HSE06 gives Ag2AsGaO4 in P-3m1 (remark: without LO-TO splitting) a highest Γ-point phonon frequency of 668 cm⁻¹. HSE06 gives CuTiB in Cmcm an average DOS within approximately ±0.2 eV of the Fermi level of 0.261 states/eV per atom, an isotropic shear modulus μ (Hill approximation) of 139.0 GPa, a polycrystalline Young's modulus (Hill) of 334.3 GPa, an isotropic Poisson ratio (VRH) of 0.203, a polycrystalline longitudinal elastic wave velocity vl of 7.723 km s⁻¹ and a shear sound speed (polycrystalline) of 4.716 km s⁻¹. r2SCAN gives MoCuAl4 in I4/mmm (on the lattice of TiCuAl4) an average DOS within approximately ±0.2 eV of the Fermi level of 0.149 states/eV per atom, a Drude ħω_p (rms average over x, y and z) of 4.232 eV, a basal-plane Drude plasma energy ħω_p of 3.985 eV, an intraband plasma frequency ωp (E ∥ c) of 4.687 eV, a product of resistivity and electron mean free path, averaged over directions of 25.34 10⁻¹⁶ Ω m² and a ρλ figure of merit for basal-plane transport of 30.97 10⁻¹⁶ Ω m². r2SCAN predicts that Y2Pt3PdAl2 in P3m1 has a cell volume per atom of 18.7 Å3/atom. r2SCAN gives Ba4H4At3Cl in I4mm an electron effective mass m* of 0.56 m_0. rigid-ion Morse (force field) gives Ruddlesden-Popper Ba2ZrO4 in I4/mmm (-3% biaxial strain in the (001) plane) an E_strained − E_unstrained of 32.19 meV per atom and an avg. in-plane stress (+ = tension) of -10.94 GPa. vdW-DF-cx predicts that AlGaMgO4 in R3m has a ΔHf of -2.62 eV/atom. PBEsol gives ordered Sr0.75Ca0.25S in P4/mmm a Debye characteristic temperature from elastic data of 358.7 K. PBEsol gives CdMg2CaO4 in Cmmm a K0 of 140 GPa. optB88-vdW predicts that CsGeSbI6 in P312 (P = 4 GPa) has a cell volume per atom of 39.6 Å3/atom. OFR2 gives Ba2SrNa in P4mm (on the lattice of Ba2SrCa) an average DOS within approximately ±0.2 eV of the Fermi level of 1.237 states/eV per atom and a ⟨vF⟩ of 2.718 10⁵ m/s. PBEsol predicts that Cs2RbAs in Fm-3m has a mh* (harmonic average over directions) of 0.783 m_0, an isotropic shear modulus μ (Hill approximation) of 3.95 GPa, a polycrystalline Young's modulus (Hill) of 10.72 GPa, an elastic stiffness c11 of 12.88 GPa and an elastic stiffness c12 of 12.36 GPa. r2SCAN predicts that Au3Li in Fmmm has a cell parameter a of 5.613 angstrom, a unit cell dimension b of 5.610 angstrom, a volumetric mass density of 15.12 g/cm³, an average distance from each atom to its closest neighbor of 2.805 angstrom and a mean nearest-neighbour (NN) distance of lithium for a coordination number of 12 of 2.854 angstrom. HSE06 gives Al2Y in P6/mmm a ΔHf of -0.58 eV/atom. Experimentally, Al2Y (Fd-3m) has a formation enthalpy of -160 kJ/mol (give or take 0.026, at 298 K, by high-temperature Calvet calorimetry). HSE06 gives ZrHfCa2P4 in P2/m a cell volume per atom of 21.0 Å3/atom. LDA gives Al2Au2Y in I4/mmm a ΔHf of -0.79 eV/atom.